DFT results

* HgGa4Bi4Se in R3m: LDA (remark: doubtful: it includes the strain energy of another functional's geometry) enthalpy of formation -0.03 eV atom⁻¹
* ZrAg2Cs2S3Se in P1: AM05 enthalpy of formation -1.01 eV atom⁻¹
* BiAgSr in I4_1md: r2SCAN+D3(BJ) enthalpy of formation -0.62 eV atom⁻¹
* Sc2SeTe in R-3m: r²SCAN enthalpy of formation -1.57 eV atom⁻¹
* AuCuHgSiS4 in I-4: PET-MAD-S 1.6 (machine-learned potential) enthalpy of formation -0.38 eV atom⁻¹
* Cu2SbTe in P-6m2: r2SCAN+SOC enthalpy of formation 0.05 eV atom⁻¹
* NiCu2Sn2 in P-6m2: SOGGA enthalpy of formation -0.18 eV atom⁻¹
* Ti2N2Se in P-3m1: r²SCAN enthalpy of formation -1.51 eV atom⁻¹
* GaIr2Mo in P4/mmm: r²SCAN enthalpy of formation -0.41 eV atom⁻¹
* Mg2Ge2P3As in C2: GGA-PBEsol enthalpy of formation -0.28 eV atom⁻¹
* Ir6TiZr in P4/mmm: r²SCAN enthalpy of formation -0.78 eV atom⁻¹
* SnCu2Ca in P4/mmm: GGA-PBEsol enthalpy of formation -0.07 eV atom⁻¹
* IrW in P4/mmm: PET-OMat-S (machine-learned potential) enthalpy of formation -0.28 eV atom⁻¹
* SrIr2B2 in Fddd: LDA enthalpy of formation -0.62 eV atom⁻¹
* Cd4SSe2Te in P-4m2: WC enthalpy of formation -0.51 eV atom⁻¹
* ZnIn2SnO6 in R3: GGA-PBEsol enthalpy of formation -1.60 eV atom⁻¹
* Ru2NiCu in R-3m: HSE enthalpy of formation 0.32 eV atom⁻¹
* GaInTe3 in P2_1/m: r2SCAN+D3(BJ) enthalpy of formation -0.31 eV atom⁻¹
* Pb2CdMgAs4 in I-4: TPSS (remark: doubtful: it includes the strain energy of another functional's geometry) enthalpy of formation -0.04 eV atom⁻¹
* SnIrSc in F-43m: r²SCAN enthalpy of formation -0.80 eV atom⁻¹
* ZnCdMg2S4 in P-4m2: r²SCAN enthalpy of formation -1.28 eV atom⁻¹
* IrScLa in P4/nmm: rSCAN enthalpy of formation -0.80 eV atom⁻¹
* Na2LaBiTe4 in P2/m: vdW-DF2 (remark: doubtful: it includes the strain energy of another functional's geometry) enthalpy of formation -1.00 eV atom⁻¹
* AlInZr2C in P4/mmm: rMS-RPBEl enthalpy of formation -0.41 eV atom⁻¹
* Al3AgTi2 in P3m1: r²SCAN enthalpy of formation -0.10 eV atom⁻¹
* ZnPb3S3Te in R3m: r²SCAN enthalpy of formation -0.57 eV atom⁻¹
* NiIr3Si2 in P-4m2: LDA enthalpy of formation -0.49 eV atom⁻¹
* Zn2Cd6Se5Te3 in P3m1: SCAN (remark: doubtful: it includes the strain energy of another functional's geometry) enthalpy of formation -0.59 eV atom⁻¹
* CuCdOS in P4/nmm: HSE (remark: doubtful: it relaxed to a cell whose proportions differ from the given one's by over 8%) enthalpy of formation -0.42 eV atom⁻¹
* Mg4BeSSe4 in R3m: PET-OMat-S (machine-learned potential) enthalpy of formation -1.14 eV atom⁻¹
* Zr2Co in I4/mmm: PET-OMat-S (machine-learned potential) enthalpy of formation -0.19 eV atom⁻¹; vs lab value: Zr2Co (I4/mcm): formation enthalpy -79.19 kJ/mol (298 K, direct synthesis calorimetry)
* Sr2Ge in Fm-3m: HSE enthalpy of formation -0.57 eV atom⁻¹